Calculated properties

Formula; Symmetry; System; Functional; Result; expt.
CaAl4O7; C2/c; -; GGA-PBEsol; enthalpy of formation -3.1 eV per atom; formation enthalpy = -3994 kJ/mol (298 K)
CeCsO2F; P4/mmm; -; r2SCAN+rVV10; "crystallographic density Dx 5.85 g/cm³; energy above the lowest-energy combination of other phases 142 meV per atom; atomization energy per atom 5.63 eV per atom"; -
cubic BP; -; -; r2SCAN+rVV10; mean atomic volume 12 A^3/atom; volume = 11.77 Å³/atom (diffraction)
NbO2Br; Ama2; -; r2SCAN meta-GGA; "crystallographic density Dx 4.71 g/cm³; energy above the lowest-energy combination of other phases -9 meV per atom; atomization energy per atom 5.71 eV per atom"; -
PrNi4In; F-43m; -; r2SCAN meta-GGA; enthalpy of formation -0.3 eV per atom; -
BaIr3Al3 intermetallic; P4/nmm; (001) facet; r2SCAN meta-GGA; surface formation energy 0.2 J/m²; -
RaBaO2; P-3m1; -; DFT-LDA; mean atomic volume 21 A^3/atom; -
Ba2PtHg intermetallic; Fm-3m; (110) facet; r2SCAN meta-GGA; surface formation energy 0.5 J/m²; -